{"compound": "NiTaF6", "space_group": "P4/mmm", "system": "P4/mmm order with 33% unlike pairs", "method": "LDA", "D(E) averaged from about 0.4 eV below to about 0.4 eV above EF [states/eV per atom]": 0.755, "near-EF spin polarization [%]": -49.20, "largest local magnetic moment (spin contribution) [μ_B]": 1.465}
{"compound": "ZrMoSn2S8", "space_group": "No. 12", "method": "PET-MAD-S 1.6 (machine-learned potential)", "GH [GPa]": 25.13, "isotropic Young's modulus in the Voigt–Reuss–Hill (VRH) scheme [GPa]": 62.07, "Poisson's ratio from the Hill-averaged bulk and shear moduli": 0.235, "polycrystalline longitudinal sound velocity [km/s]": 4.236, "transverse sound velocity vt of the polycrystalline aggregate [km/s]": 2.493, "Debye characteristic temperature from elastic data [K]": 287.9}
{"compound": "C10H6Te2", "space_group": "No. 2", "system": "(001) biaxial strain, ε = -3.6%", "method": "HSE06+D3", "cell parameter a [angstrom]": 5.603, "length of lattice vector b [angstrom]": 7.851, "unit cell dimension c [angstrom]": 10.54, "ρ [g/cm³]": 2.842, "average nearest-neighbor distance [angstrom]": 1.259, "minimum distance from H to its nearest neighbors [angstrom]": 1.080}
{"compound": "1T-TaSe2", "method": "HSE06", "D(E) averaged from about 0.2 eV below to about 0.2 eV above EF [states/eV per atom]": 0.413, "mean magnitude of the group velocity on the Fermi surface [10⁵ m/s]": 6.581}
{"compound": "CsRb2CdF5", "space_group": "No. 71", "system": "(100) plane strained biaxially by -2.25%, remaining dimensions unchanged", "method": "HSE06", "theoretical smallest valence-to-conduction band gap at the same k-point [eV]": 6.546, "strain-induced change in total energy [meV/atom]": 6.696, "average of the two in-plane principal stresses (tension taken as positive) [GPa]": -2.068}
{"compound": "HgZn4S2Se3", "space_group": "No. 160", "method": "SevenNet-l3i5 (machine-learned potential)", "remark": "without LO-TO splitting", "maximum zone-center phonon frequency (no LO-TO splitting) [cm^-1]": 306}
{"compound": "ScInN2", "space_group": "Cm", "method": "LDA", "remark": "doubtful", "me* [m_0]": 0.32}
{"compound": "Sr3HfTiO7", "space_group": "I4mm", "system": "+1.5% biaxial strain in the (110) plane", "method": "r2SCAN", "theoretical VBM–CBM gap [eV]": 2.25}
{"compound": "BaSbO3", "space_group": "No. 12", "method": "rSCAN", "heat of formation [eV atom⁻¹]": -2.28}
{"compound": "Mg5ZnSe3Te3", "space_group": "P3m1", "system": "+1.5% biaxial strain in the (11-20) plane", "method": "PBEsol", "V/N [A^3/atom]": 29.2}
{"compound": "LaFeSi3", "space_group": "No. 107", "system": "-4.5% strain along [110], no Poisson relaxation", "method": "r2SCAN", "remark": "doubtful", "strain-induced change in total energy [meV/atom]": 25.26}
{"compound": "MnAl2TiO6", "space_group": "No. 146", "system": "(0001) plane strained biaxially by +1%, remaining dimensions unchanged", "method": "LC-ωPBE", "remark": "not the ground state", "largest local magnetic moment (spin contribution) [μ_B]": 4.335}
{"compound": "C2H4N2O2", "space_group": "No. 14", "system": "P = 3 GPa", "method": "PET-OMAD-S+D3(BJ) (machine-learned potential)", "V/N [A^3/atom]": 7.5, "observed": "C2H4N2O2 (P21/c) at ambient pressure: volume 9.30 Å³/atom (diffraction)"}
{"compound": "gamma-TiAl", "method": "rev-vdW-DF2", "C13 [GPa]": 88.63, "C33 [GPa]": 171.3, "C44 [GPa]": 113.3, "Poisson's ratio from the Hill-averaged bulk and shear moduli": 0.256, "polycrystalline longitudinal sound velocity [km/s]": 7.308, "transverse sound velocity vt of the polycrystalline aggregate [km/s]": 4.185, "observed": "TiAl (γ, P4/mmm): Poisson's ratio 0.238"}
{"compound": "Ni3PdRu4Bi8", "space_group": "No. 164", "method": "PET-OMat-S (machine-learned potential)", "C44 [GPa]": 51.13, "Poisson's ratio from the Hill-averaged bulk and shear moduli": 0.333, "polycrystalline longitudinal sound velocity [km/s]": 3.586, "transverse sound velocity vt of the polycrystalline aggregate [km/s]": 1.794, "Debye characteristic temperature from elastic data [K]": 217.4}
{"compound": "BeHgZn2S4", "space_group": "R3m", "method": "PBEsol", "cell parameter a [angstrom]": 3.764, "unit cell dimension c [angstrom]": 37.77, "ρ [g/cm³]": 5.037, "average nearest-neighbor distance [angstrom]": 2.256}
{"compound": "CaAs4", "space_group": "No. 14", "method": "PBEsol", "bulk modulus K [GPa]": 41}
{"compound": "C16Co3CrNO14", "space_group": "No. 11", "system": "P = 4 GPa", "method": "rVV10", "V/N [A^3/atom]": 12.8}
{"compound": "InGa4PSb4", "space_group": "No. 82", "method": "r2SCAN", "me* [m_0]": 0.03}
{"compound": "ZnTa2O6", "space_group": "No. 5", "system": "(001) biaxial strain, ε = -2.4%", "method": "r2SCAN", "maximum distance from O to its first-shell neighbors [angstrom]": 2.174, "strain component in the direction normal to (001) [%]": 2.363}
{"compound": "Cd3Be2Te5", "space_group": "No. 44", "method": "PBEsol+D3(BJ)", "theoretical VBM–CBM gap [eV]": 1.23}
{"compound": "Mg2SnSiAs4", "space_group": "I-4", "method": "HSE06", "theoretical VBM–CBM gap [eV]": 1.91}
{"compound": "HfPb", "space_group": "No. 63", "method": "PBEsol", "bulk modulus K [GPa]": 98}
{"compound": "Hf4ZrSe10", "system": "isolated sheet", "method": "optPBE-vdW", "hole eff. mass (directional harmonic avg.) [m_0]": 0.185}
{"compound": "HfPdCoGa", "space_group": "No. 216", "method": "SCAN", "net magnetization [μB/atom]": 0.46}
{"compound": "KDyTe2", "space_group": "R-3m", "method": "r2SCAN", "V/N [A^3/atom]": 35.9}
{"compound": "SnGe4Si7", "space_group": "No. 8", "method": "GFN1-xTB (tight binding)", "softest optical mode frequency at q = 0 (negative if unstable) [cm^-1]": 39.86}
{"compound": "Pd2PtC2", "space_group": "No. 5", "system": "(010) biaxial strain, ε = -4.5%", "method": "PBEsol", "theoretical VBM–CBM gap [eV]": 0.00}
{"compound": "RbLi3S2", "space_group": "No. 12", "system": "(100) biaxial strain, ε = +0.75%", "method": "r2SCAN", "V/N [A^3/atom]": 20.8}
{"compound": "WFeIr6", "space_group": "No. 123", "method": "vdW-DF-cx", "net magnetization [μB/atom]": 0.00}
{"compound": "Zr3TiO8", "space_group": "P-43m", "system": "+2.4% biaxial strain in the (001) plane", "method": "DD-r²SCANH", "theoretical smallest valence-to-conduction band gap at the same k-point [eV]": 5.459}
{"compound": "Mg3WPd12", "space_group": "No. 123", "method": "PBEsol", "D(E) averaged from about 0.4 eV below to about 0.4 eV above EF [states/eV per atom]": 0.724}